When FeMn$_{3}$Zn$_{12}$ (space group Im$\bar{3}$m) is calculated with MACE-MPA-0 (machine-learned potential), the formation enthalpy is -0.03 eV/atom.

We ran PBEsol on GaIn$_{6}$Sb$_{7}$ (space group R3) (remark: without LO-TO splitting) and found that its highest optical phonon frequency at Γ is 198 cm^-1.

We ran PET-OMAD-S (machine-learned potential) on GeTa$_{2}$W$_{3}$ (space group Cmmm) and found that its lowest q = 0 optical phonon frequency ν$_{opt}$ (minus sign if imaginary) is 43.93 cm^-1.

When Br$_{2}$O$_{4}$Pb$_{2}$SnTe (space group Amm2) is calculated with r²SCAN, the electron effective mass is 0.34 m₀.

We ran PBEsol on Rb$_{2}$S$_{4}$SrZn$_{2}$ (space group C2/m) and found that its formation enthalpy is -1.26 eV/atom.

When Ge$_{2}$Lu$_{2}$Zn (space group Immm) is calculated with MACE-MPA-0 (machine-learned potential) (remark: without LO-TO splitting), the highest optical phonon frequency at Γ is 205 cm^-1.

When CoCu$_{3}$Ni$_{4}$ (space group P3m1) (same cell size and shape as CoAg$_{4}$Cu$_{3}$) is calculated with PBEsol+DMFT, the long-time d-shell moment in the paramagnet (maximum over sites) is 1.337 μ_B, the largest instantaneous d-shell magnetic moment is 1.786 μ_B and the effective mass enhancement is 2.947.

We ran OFR2 on AlFeGa (space group I4mm) (remark: doubtful: the gap is so narrow that the bands may be crossed or inverted) and found that its calculated band-gap energy is 0.09 eV.

When α-NbO2 (space group I41/a) (+1.2% shear strain between [001] and [110]) is calculated with MACE-MPA-0 (machine-learned potential), the lowest q = 0 optical phonon frequency ν$_{opt}$ (minus sign if imaginary) is 67.85 cm^-1.

When iron platinum (space group Pm$\bar{3}$m) is calculated with PBEsol (remark: not the ground state), the V/N is 13.7 Å3/atom. In experiments on FePt (P4/mmm), the volume is 13.70 Å³/atom (diffraction).

When Pd$_{3}$Ru (space group Pm$\bar{3}$m) is calculated with LAK, the density of states within about 0.2 eV of the Fermi energy is 1.557 states/eV per atom.

We ran optB88-vdW on Nb2MoO6 (space group P-31m) (P-31m order with 67% unlike pairs) and found that its density of states within about 0.4 eV of the Fermi energy is 0.699 states/eV per atom.

When Cd$_{2}$Pb$_{3}$S$_{5}$ (space group R3m) is calculated with rev-vdW-DF2, the orientationally averaged effective hole mass (harmonic average) is 0.819 m₀.

When CoRh$_{4}$Ta$_{5}$ (space group P4/mmm) is calculated with HSE06, the calculated band-gap energy is 0.00 eV.

When sodium hydroselenide (space group P4mm) is calculated with HSE06+D3(BJ) (remark: doubtful: it includes the strain energy of another functional's geometry), the formation enthalpy is -0.59 eV/atom. As measured, NaHSe (II, R-3m) has a formation enthalpy of -27.8 kcal/mol.

When CoLa (space group P6$_{3}$/mmc) (+0.5% biaxial strain parallel to (0001)) is calculated with LDA, the E$_{MAE}$ (easy axis > 0) is -0.300 meV/atom, the magnetocrystalline anisotropy constant K (K > 0 for an easy axis) is -2.224 MJ/m³ and the orbital moment of the most magnetic element is 0.027 μ_B.